Computed values

At the DFT (LDA) level, ordered Mg$_{0.8}$Zn$_{0.2}$O (001) (Immm) (thickness t = 14.8 Å) shows a valence band maximum below the vacuum level of 4.89 eV.
At the DFT-PBEsol level, ordered Mg$_{0.6}$Zn$_{0.4}$O (010) (Immm) (thickness t = 4.2 Å) shows an electron affinity of 2.87 eV.
At the DFT (LDA) level, a sheet of Sb2Se3 (Pnma) (1 layer) shows an electron affinity of 4.51 eV. Experiment gives Sb2Se3 (Pnma) an electron affinity of 4.15 eV.
At the MACE-MPA-0 (machine-learned potential) level, Co4HfZrSiGe3 (Amm2) shows a compression modulus of 170 GPa.
According to vdW-DF2, Te substituting for Se (next to 3 Ta) in TaMoSe4 (P-6m2) (1 in 16) (remark: doubtful: it includes the strain energy of another functional's geometry) has an energy of substitution of 0.99 eV.
At the DFT-PBEsol level, Au substituting for Li (next to 1 Cd, 10 Li and 3 Zn) in Li6CdZn (R-3m) (1 in 24) shows a near-Fermi-level density of states (DOS, window half-width ≈ 0.4 eV) of 0.405 states/eV per atom.
According to DFT-PBEsol, cubic BaSnO3 (Pm-3m) has a volume per atom of 14.0 Å^3/atom. As measured, BaSnO3 (Pm-3m) has a volume of 13.87 Å³/atom (diffraction).
According to PBEsol+D3, InN has a theoretical largest gap near E$_F$ of 0.206 eV and a theoretical E$_{LUMO}$ − E$_{HOMO}$ of 0.000 eV. In experiments on it, the band gap is 0.7 eV (wurtzite, 298 K, approximate).
At the AM05 level, a selenium-on-sulfur substitution (SeS) in CoS$_2$ (Pa$\bar{3}$) (6.25% Se-doped) shows a near-Fermi-level density of states (DOS, window half-width ≈ 0.4 eV) of 0.745 states/eV per atom, a DOS spin polarization near E$_F$ of 2.19 % and a largest local magnetic moment (spin contribution) of 0.203 μ_B.
According to DFT (r2SCAN), a cadmium-on-antimony substitution (CdSb) (site 1 of 3) in a sheet of BiSb$_3$Se$_6$ (substitution level 1/6) has a lattice constant a of 4.037 Å, a unit-cell edge length b of 7.063 Å, a thickness d from the bottommost to the topmost atom of 6.966 Å, an average distance from the impurity site to the 6 nearest atoms of 2.879 Å and a relative variation of the area per atom of -0.942 %.
At the rev-vdW-DF2 level, SiTe$_3$Zn (R3m) shows a near-Fermi-level density of states (DOS, window half-width ≈ 0.2 eV) of 0.496 states/eV per atom.
According to MACE-MPA-0 (machine-learned potential), a neutral nitrogen monovacancy (VN) in NSc$_3$Se$_3$ (P$\bar{6}$2m) (supercell size: 28 atoms, reference: pure elements) (remark: doubtful: it includes the strain energy of another functional's geometry) has an E$_{form}$ of 1.44 eV.
According to DFT-PBE, spinel Al$_2$CdS$_4$ (Fd$\bar{3}$m) has a Hill shear modulus of 33.82 GPa, a VRH Young's modulus of 88.87 GPa, an elastic constant C$_{11}$ of 102.7 GPa, an elastic constant C$_{12}$ of 68.16 GPa, an elastic constant C$_{44}$ of 52.93 GPa and a VRH Poisson's ratio of 0.314.
At the WC level, Si$_2$Sr (001) (P4$_3$32) (thickness t = 4.9 Å) shows a work function of 3.13 eV.
At the PET-OMat-S (machine-learned potential) level, Ge3Si6C (Cm) shows a lowest optical phonon frequency at Γ (imaginary shown as negative) of 101.9 cm-1.
According to PBE+D3(BJ), MgO$_2$Sr (001) (Pnma) (thickness t = 10.8 Å) has a valence band maximum below the vacuum level of 5.54 eV.
At the DFT-PBEsol level, ordered Hf$_{0.5}$Zr$_{0.5}$S$_2$ (100) (I$\bar{4}$m2) (thickness t = 5.1 Å) (remark: doubtful: it includes the strain energy of another functional's geometry) shows a surface energy of 0.33 J/m^2.
At the PBE+D3 level, a neutral bromine monovacancy (VBr) in NaCl-type BrLi (Li-rich case, periodic cell with 54 atoms) (remark: doubtful: it includes the strain energy of another functional's geometry) shows an E$_{form}$ of 1.05 eV.
According to DFT-PBEsol, As$_2$BaCo$_2$ (101) (I4/mmm) (thickness t = 3.7 Å) has a surface energy of 1.14 J/m^2.
According to DFT-PBE, AlAsGa$_2$Sb$_2$ (010) (Imm2) (thickness t = 6.4 Å) has a nearest-neighbor distance averaged over all atoms of 2.589 Å, a film thickness t from the outermost nuclear positions of 4.901 Å and a minimum distance between any two atoms of 2.499 Å.
According to PBE0@PBE, a (001) slab of GeO$_4$Zr (roughly 10 Å in thickness, outermost O sites occupied by Se) has a valence band maximum below the vacuum level of 5.56 eV.
At the DFT-PBEsol level, half-Heusler BiPtY (110) (thickness t = 9.5 Å) (remark: doubtful: the k-points may have missed a band edge, or a crossing of bands) shows an electron affinity of 3.63 eV.
According to DFT-PBE, neutral lithium in an interstitial position (Li$_{\mathrm{i}}$) in Te$_2$Zr (P$\bar{3}$m1) (Te-rich case, periodic cell with 27 atoms) (remark: doubtful: it includes the strain energy of another functional's geometry) has an E$_{form}$ of -1.20 eV.
At the DFT (LDA) level, dhcp Al (10$\bar{1}$0) (P6$_3$/mmc) (thickness t = 4.9 Å) shows a surface energy of 1.04 J/m^2. In experiments on Al (Fm-3m), the mean surface energy is 1.12 J/m².